Crystal; Space group; Case; Theory; Remark; Mean atomic volume [Å^3/atom]; observed
rhombohedral AlAsGaSb; R3m; external pressure of 2 GPa; PBE; -; 25.8; -
Ge2Si9C; P3m1; +0.8% biaxial strain in the (0001) plane; PBEsol; -; 19.2; -
monoclinic AsGa₂P; Cm; +1.5% uniaxial deformation along [100]; GFN1-xTB (tight binding); -; 23.3; -
AlBN2; P3m1; -3% biaxial strain in the (0001) plane; PBEsol; -; 7.8; -
tetragonal MoO₆W; P4/mmm; external pressure of 8 GPa; vdW-DF-cx; -; 13.5; -
trigonal AlBi₄In₃; P3m1; -; MACE-MPA-0+D3(BJ) (machine-learned potential); -; 36.3; -
monoclinic Bi₄O₄SeTe; C2/m; -1.5% uniaxial deformation along [001]; MACE-MPA-0 (machine-learned potential); -; 19.7; -
RuMn; Pm-3m; -; WC; -; 13.0; -
cubic AgCu₂Ni; F4̄3m; -; LDA; -; 12.1; -
monoclinic B₇N₈Sb; Cm; +1.5% uniaxial deformation along [010]; PBE+D3(BJ); -; 11.5; -
orthorhombic AsBiGaIn; Pmm2; -; PBE+D3(BJ); -; 30.1; -
orthorhombic Mg₆SSeTe₄; C222; -; PET-MAD-S 1.6+D3(BJ) (machine-learned potential); -; 29.8; -
orthorhombic C₃O₈Ti; Cmmm; -; PBE; doubtful: it relaxed to a cell whose proportions differ from the given one's by over 8%; 9.9; -
rock-salt magnesia; -; -0.8% equibiaxial strain in (111); PBE; -; 9.4; unstrained MgO (Fm-3m): volume 9.35 Å³/atom (300 K, diffraction)
rhombohedral hafnium zirconate; R3̄m; -; AM05; -; 10.8; -
La2CoO4; Cmmm; -; PBEsol; not the ground state; 12.8; La2CoO4 (Cmce): volume 13.50 Å³/atom (diffraction)
tetragonal CuTi; P4/nmm; -3% equibiaxial strain in (001); PBE; -; 14.2; unstrained CuTi (P4/nmm): volume 14.22 Å³/atom (diffraction)
monoclinic IrO₈Ru₂Ti; P2/m; +1.6% uniaxial deformation along [100]; SevenNet-0 (machine-learned potential); -; 10.9; -
orthorhombic Hf₂Si₄TaZr; Pmm2; -; PET-OMat-S (machine-learned potential); -; 17.4; -
tetragonal C₃MoSi₃W₂; I4mm; -; PET-MAD-S 1.6 (machine-learned potential); -; 11.4; -
tetragonal Co₆TaW; P4/mmm; -; PET-OMat-S (machine-learned potential); -; 11.8; -
high quartz (silicon dioxide); -; +1.6% equibiaxial strain in (101̄0); non-SCC DFTB (tight binding); -; 13.2; unstrained SiO2 (P6222): volume 13.23 Å³/atom (diffraction)
monoclinic NbO₁₀Ta₂V; Pm; -; PET-OMat-S (machine-learned potential); -; 13.9; -
monoclinic Cd₂PbSeTe₂; Cm; -; r²SCAN; -; 35.5; -
cubic BaO₆Ru₂Sr; Fm3̄m; -; MACE-MPA-0 (machine-learned potential); -; 13.0; -
zinc-blende HgSe; F-43m; -; r²SCAN+rVV10; -; 29.0; volume 27.98 Å³/atom (diffraction)
monoclinic C₂N₂NbTa₇; Pm; -; PBEsol; -; 13.4; -
tetragonal GeSnTe₂; P4/mmm; -; RPBE; -; 30.9; -
tetragonal HfO₆RuSr₂; I4/m; +1.6% uniaxial deformation along [100]; PBEsol; -; 12.8; -
W2Mo2Se7Te; P3m1; -; GFN1-xTB (tight binding); -; 19.2; -
rhombohedral CLi₂Mg₂O; R3m; external pressure of 4.5 GPa; MACE-MPA-0+D3(BJ) (machine-learned potential); -; 10.4; -
CuAu-ordered AlGaN₂; P4̄m2; -; LDA; -; 10.7; -